Formula  Symmetry  Case  lab value  Method  Directional harmonic mean hole mass ⟨1/mh*⟩⁻¹ [m0]
zinc-blende CdTe  F-43m  -0.5% biaxial strain in the (110) plane  unstrained CdTe (F-43m): hole mass = 0.72 mₑ (of the heavy hole)  DFT-PBE  0.155